First-principles data

[DFT (r2SCAN)] wurtzite ZnS: direction-averaged optical dielectric constant = 5.388, polarization-averaged long-wavelength refractive index = 2.321, birefringence Δn (ne − no) = 0.024; vs measured: ZnS (phase not stated): electronic permittivity 5.07 (square of refractive index, labelled sodium D line), refractive index 2.37 (single value); ZnS (wurtzite, P63mc): size of the birefringence 0.004 (single crystal, at 1400 nm)
[PBEsol+SOC] ZrAgZn2 (space group Fm-3m): bulk modulus B0 = 120 GPa
[PET-OMat-S (machine-learned potential)] CsLiI2 (space group Immm): atomic volume = 44.3 Å³ per atom
[PBE0] β-Li3Sb, biaxially strained by +1% in the (001) plane: calculated smallest valence-to-conduction band gap at the same k-point = 3.560 eV; vs measured: Li3Sb (Fm-3m): smallest direct gap 3.1 eV (film, optical)
[PET-OMAD-S (machine-learned potential)] Zn8SeTe7 (space group P3m1), biaxially strained by -2% in the (10-10) plane: lowest ω_opt(Γ) (< 0 if imaginary) = 19.71 cm-1
[DFT (PBEsol)] Ga4P3Sb (space group R3m): E_form = -0.28 eV atom⁻¹
[MACE-MPA-0+D3(BJ) (machine-learned potential)] Ba2ZnSeO6 (space group Fm-3m): E_form = -1.98 eV atom⁻¹
[PBEsol+DMFT] YTiAl (space group P4/nmm), lattice fixed to that of YHfAl: largest long-lived d-shell local moment in the paramagnetic state = 0.417 μ_B, max. instantaneous d moment = 1.704 μ_B, mass enhancement m*/m = 1.207
[DFT (r2SCAN)] CaN2 (space group I4/mmm), on the lattice of SrN2 (remark: doubtful): resistivity ρ at 300 K = 75.5 μΩ-cm
[DFT (PBEsol)] TiWCAs (space group P-6m2): C33 = 361.7 GPa, C44 = 139.3 GPa, Voigt-Reuss-Hill Poisson ratio ν_VRH = 0.274, polycrystalline longitudinal sound velocity = 6.106 km/s, polycrystalline transverse sound velocity = 3.406 km/s, ΘD (elastic) = 481.3 K
[hybrid DFT (HSE06)] wurtzite-derived Mg2PN3: calculated smallest valence-to-conduction band gap at the same k-point = 5.868 eV
[BEEF-vdW] CaYB4 (space group P6/mmm): lowest ω_opt(Γ) (< 0 if imaginary) = 179.3 cm-1
[DD-r2SCANH] Y2ScAlO6 (space group C2/m): calculated bandgap energy = 6.94 eV
[DFT-LDA] Ti2MoAlN2 (space group Imm2), under 4 GPa: density of electronic states g(E) within roughly 0.2 eV on either side of the Fermi level = 0.636 states/eV per atom
[DFT (r2SCAN)] MgCo2In (space group Fm-3m): calculated density = 7.665 g/cm3, ⟨dNN⟩ = 2.625 Å, a-axis length = 6.061 Å, average Mg-site bond length (8 nearest neighbors) = 2.625 Å
[HISS] GaAl3N2Bi2 (space group Cmm2): atomic volume = 19.7 Å³ per atom
[SOGGA11-X] Au3CuCl4 (space group I-42m), on the lattice of Ag3CuCl4: calculated bandgap energy = 2.86 eV
[SCAN] HfAuAl (space group P-62m): density of electronic states g(E) within roughly 0.2 eV on either side of the Fermi level = 0.319 states/eV per atom
[HSEsol] Sr2LuFeO6 (space group Fm-3m) (remark: not the ground state): net magnetic moment μ = 0.30 μB/atom
[DFT (PBEsol)] AgPt (space group P4/nmm), lattice fixed to that of RuPt: density of electronic states g(E) within roughly 0.2 eV on either side of the Fermi level = 0.779 states/eV per atom, mean Fermi velocity ⟨vF⟩ = 4.537 10⁵ m/s, direction-averaged Drude plasma frequency = 6.572 eV, intraband plasma frequency ωp (E ∥ ab) = 7.305 eV, ρ × λ (directional average) = 7.480 10⁻¹⁶ Ω m², resistivity–mean free path product in the basal plane = 5.975 10⁻¹⁶ Ω m²
[hybrid DFT (HSE06)] PbSnSSe (space group R3m), under 1.5 GPa: calculated bandgap energy = 0.18 eV
[DFT (r2SCAN)] CdPdAu6 (space group I4/mmm), under 4 GPa: atomic volume = 17.0 Å³ per atom
[DFT (r2SCAN)] KLaCs2I6 (space group R3), lattice fixed to that of KLaTl2I6: calculated bandgap energy = 3.89 eV
[MS0] BaZn2Pb3S6 (space group C2/m): calculated smallest valence-to-conduction band gap at the same k-point = 1.171 eV